Calculated properties

formula & symmetry & system & method & remark & result & measured \\
\hline
c-BAs & - & - & PBEsol & - & Hill shear modulus 128.0 GPa; Young's modulus (Voigt–Reuss–Hill average) 294.7 GPa; C11 277.0 GPa; C12 72.88 GPa; C44 148.8 GPa & shear modulus = 128 GPa (cubic), Young's modulus = 388 GPa (cubic, single crystal), C11 = 291 GPa (single crystal, 295 K, picosecond interferometry), C12 = 76 GPa (single crystal, 295 K, picosecond interferometry), C44 = 173 GPa (single crystal, 295 K, picosecond interferometry) \\
Nb$_2$CP & P6$_3$/mmc & - & r2SCAN & - & mean atomic volume 13.7 Å³ per atom & - \\
K$_2$Te & Fm$\bar{3}$m & -2% biaxial strain in the (001) plane & PBEsol & - & speed of sound (longitudinal, polycrystalline) 3.091 km/s; isotropic aggregate V$_S$ 1.621 km/s; Debye characteristic temperature from elastic data 154.2 K & - \\
Cs2NaVCl6 & Fm-3m & - & LDA & - & density of electronic states g(E) within roughly 0.2 eV on either side of the Fermi level 0.706 states/eV per atom; degree of spin polarisation around E$_F$ 100 %; maximum local spin moment 1.733 μ_B & - \\
PbSiO$_4$ & I4$_1$md & - & LDA & doubtful: it includes the strain energy of another functional's geometry & ΔH$_{mix}$ relative to PbO$_2$ (P42/mnm) and SiO$_2$ (P42/mnm) 191.1 meV per atom & - \\
zincblende CdS & - & +1.2% uniaxial strain along [111] & PBEsol & - & a-axis length 5.842 Å; ρ 4.814 g/cm3; average nearest-neighbor distance 2.529 Å; shortest S–neighbor distance in the first coordination shell 2.529 Å; longest S–X distance (X = first-shell neighbor) 2.533 Å; average transverse strain -0.372 % & unstrained CdS (cubic, F-43m): density = 4.82 g/cm³; unstrained CdS (zincblende, F-43m): a = 5.82 Å (300 K) \\
Al$_3$CuCo & P3m1 & - & EAM (force field) & without LO-TO splitting & ω$_{max}$(Γ) 319 cm-1 & - \\
L12 Al$_3$Y & Pm$\bar{3}$m & - & PET-MAD-S 1.6 (machine-learned potential) & - & speed of sound (longitudinal, polycrystalline) 6.360 km/s; isotropic aggregate V$_S$ 4.018 km/s; Debye characteristic temperature from elastic data 491.6 K & - \\
NaNbN2 & R-3m & - & r2SCAN & doubtful & hole conductivity effective mass (directional harmonic mean) 0.342 m_0 & - \\
LiNa$_5$S$_3$ & Imm2 & - & PBEsol & - & Hill shear modulus 14.75 GPa; Young's modulus (Voigt–Reuss–Hill average) 38.11 GPa; highest zone-center phonon frequency of the computed cell 294.4 cm-1; ΔH$_{mix}$ relative to Li$_2$S (Fm$\bar{3}$m) and Na$_2$S (Fm$\bar{3}$m) 28.70 meV per atom; Poisson's ratio ν$_H$ in the Hill approximation 0.292; speed of sound (longitudinal, polycrystalline) 5.208 km/s & - \\
rocksalt CaSe & Fm$\bar{3}$m & -1% biaxial strain in the (001) plane & PBE+D3 & - & computed direct band gap 3.088 eV & unstrained CaSe (NaCl structure, Fm-3m): smallest direct gap = 4.9 eV (2 K, at X) \\
ordered In$_{0.5}$Al$_{0.5}$P & P3m1 & - & PET-MAD-S 1.6+D3(BJ) (machine-learned potential) & - & mean atomic volume 22.7 Å³ per atom & - \\